First-principles data

crystal; symmetry; case; experimental value; theory; result
Cu₂DySi₂; I4/mmm; -; ordered moment = 8.3 μB (for Dy); LDA; largest spin moment on one atom 4.726 μB
HP1-SiS₂; -; uniaxially strained by -2.4% along [001]; unstrained SiS2 (I-42d): volume = 21.34 Å³/atom (diffraction); HSE06+D3; volume 23.7 Å³ per atom
TiZnPb2; P4/mmm; -; -; HSE03; lowest optical phonon at the zone centre (negative if imaginary) -33.94 cm⁻¹
thortveitite-type Mg₂P₂O₇; -; -; volume = 10.69 Å³/atom (diffraction); r²SCAN; volume 10.6 Å³ per atom